Formula; Space group; Method; Remark; Result; measured
InPaF8; P-4; HSE06; -; calculated lowest direct bandgap 6.40 eV; -
MgZn3Se4; P-43m; HSE06; -; "calculated lowest direct bandgap 2.58 eV; ρ_calc 4.65 g cm⁻³"; -
Cs2NiCl6; Fm-3m; HSE06; -; calculated lowest direct bandgap 1.90 eV; -
HoAgSe2; I-42d; HSE06; 4f levels left out; calculated lowest direct bandgap 3.19 eV; -
MgHAsO4; P2/c; HSE06; -; calculated lowest direct bandgap 5.32 eV; -
KSrTaO4; P1; HSE06; -; "calculated lowest direct bandgap 5.29 eV; ρ_calc 4.93 g cm⁻³"; -
LiVOF; P4/mmm; r²SCAN; -; calculated lowest direct bandgap 1.80 eV; -
CaCuP; P63/mmc; HSE06; -; calculated lowest direct bandgap 1.35 eV; -
K3CuC4; Ibam; HSE06; -; calculated lowest direct bandgap 4.06 eV; -
Ba2GeAs2; P21/c; r2SCAN+rVV10; -; calculated lowest direct bandgap 0.91 eV; -
Ga2SO2(SO4)2F2; P1; r2SCAN+rVV10; -; calculated lowest direct bandgap 3.92 eV; -
BaNd2MgO5; Immm; HSE06; 4f levels left out; calculated lowest direct bandgap 4.29 eV; -
Na3PS4; P-43m; HSE06; -; calculated lowest direct bandgap 4.54 eV; Na3PS4 (P-421c): band gap 4.05 eV (powder, UV-vis diffuse reflectance)
PtGeI6; R-3; HSE06; -; calculated lowest direct bandgap 1.00 eV; -
BiRuTcO6; P312; r²SCAN; -; calculated lowest direct bandgap 0.78 eV; -
TlCaCl3; Pm-3m; HSE06; -; "calculated lowest direct bandgap 5.45 eV; ρ_calc 3.74 g cm⁻³; E_hull (compound itself excluded from the hull) 36 meV per atom"; TlCaCl3 (phase not stated): density 3.77 g/cm³